Calculated properties

As measured, BP (F-43m) has a smallest direct gap of 4.25 eV (film, photo- and electroreflectance). Within GGA-PBEsol, zinc-blende BP (-3% uniaxial strain along [111], other dimensions held) is found to have a calculated lowest direct bandgap of 3.064 eV. Measurements on Cs2SnCl6 (Fm-3m) find a band gap of 3.9 eV (vacancy-ordered double perovskite). vacancy-ordered double perovskite Cs2SnCl6 (space group Fm-3m) was studied in HSE06@PBE, where its calculated lowest direct bandgap equals 4.037 eV.